Calculated properties

PBE0 gives Mg2SnSiN4 (No. 82) a calculated max. energy gap near EF of 4.157 eV and a calculated HOMO-LUMO energy gap ΔEHL of 4.157 eV.

GGA-PBEsol gives CdZnNF (No. 156) a formation energy of -0.6 eV/atom.

AM05 predicts that a neutral Zn vacancy in Sc2ZnAl (No. 225) (32-atom cell, from the pure elements) (remark: doubtful: it includes the strain energy of another functional's geometry) has an E_form of 1.8 eV.

GGA-PBEsol gives Al2GeSiO7(010) surface (No. 8) (11.8 Å film) a surface energy σ of 1.7 J/m².

PET-OMat-S+D3(BJ) (machine-learned potential) predicts that neutral Sn on the Se site in a sheet of ordered SnSe0.5S1.5 (36-atom cell, from the pure elements) has an E_form of 1.3 eV.

In experiments on GaP0.5As0.5 (alloy, F-43m), the smallest direct gap is 2.04 eV (polycrystal, 1e+17 carriers per cm³, 300 K, electroreflectance). GGA-PBEsol predicts that the (11-20) surface of CuPt-ordered Ga2PAs (R3m) (5.9 Å film) has a calculated smallest valence-to-conduction band gap at the same k-point of 0.495 eV.

PBE+D3(BJ) predicts that a 2D form of InGaSSe (No. 164) (3 layers) has an IP of 5.7 eV.

LDA gives SbAs7 (No. 6) a N(E) within ~0.4 eV of EF of 0.164 states/eV per atom.

GGA-PBE gives Cd at the In position (site 2 of 2) in In3AlSb3As (No. 47) (16.7% Cd) a length of lattice vector a of 4.049 angstrom, a lattice parameter b of 5.899 angstrom, a c of 8.837 angstrom, a mean dopant-site bond length (CN = 6) of 3.065 angstrom and a relative variation of the volume per atom of -0.510 %.

GGA-PBEsol predicts that Ba3Ge2(100) surface (No. 96) (6.2 Å film) has a surface energy σ of 0.5 J/m².

HSE predicts that a neutral P vacancy (site 1 of 2) in ordered AlP0.75As0.25 (No. 38) (32-atom cell) has a calculated max. energy gap near EF of 1.126 eV and a calculated HOMO-LUMO energy gap ΔEHL of 0.000 eV.

PBE+D3 gives substitutional N in lonsdaleite (C) (No. 194) (1 in 48) (remark: doubtful: it includes the strain energy of another functional's geometry) a substitution energy of 4.6 eV.

LDA predicts that a (110)-cut slab of CsI (about 10 Å thick) has an IP of 4.8 eV.

GGA-PBEsol predicts that a neutral Zr vacancy in HfZrCN (R3m) (28-atom cell) has an average outward movement of the atoms coordinating the defect site of 0.105 angstrom and a largest displacement magnitude among host-lattice atoms of 0.123 angstrom.

HSEsol predicts that Mg2CdZnO4 (P4/mmm) has a calculated max. energy gap near EF of 1.716 eV and a calculated HOMO-LUMO energy gap ΔEHL of 1.716 eV.

As measured, Ga3Te2Se (alloy, C2/m) has a band gap of 1.78 eV (nanostructure, room-temperature photoluminescence). HSE06@PBE predicts that a 2D form of Ga3Te2Se (No. 8) (2 layers) has a calculated electronic band gap of 1.8 eV.

LDA gives Y3Au2(100) surface (No. 127) (12.1 Å film) a calculated electronic band gap of 0.0 eV.

WC gives Si substituting for N in InBNSb (P3m1) (under -1.2% of biaxial strain in the (0001) plane (on the ordered crystal's own axes), 25% Si) a N(E) within ~0.4 eV of EF of 0.177 states/eV per atom.

GGA-PBE gives Ge at the As position in CaCo2As2 (No. 139) (25% Ge) (remark: doubtful: the average over energy may be far from the value at the Fermi level itself, and can even change the other way) a spin polarisation near the Fermi level of 12.50 %.

GGA-PBE gives Ni2PAsS2 (P21) a N(E) within ~0.4 eV of EF of 0.519 states/eV per atom.

GGA-PBEsol predicts that a 2D form of SnGeSb4Te2Se6 has a CBM depth below vacuum of 4.8 eV.

GGA-PBEsol gives Ga2InAl2N5 (Cm) a calculated electronic band gap of 1.5 eV.

PBE+D3(BJ) predicts that ordered Ge0.5Si2.5N4 (No. 216) has a calculated max. energy gap near EF of 3.562 eV and a calculated HOMO-LUMO energy gap ΔEHL of 3.562 eV.

r²SCAN gives neutral In on the Al site in ordered In0.5Al0.5P (No. 115) (32-atom cell) an average outward movement of the atoms coordinating the defect site of 0.138 angstrom and a largest displacement magnitude among host-lattice atoms of 0.141 angstrom.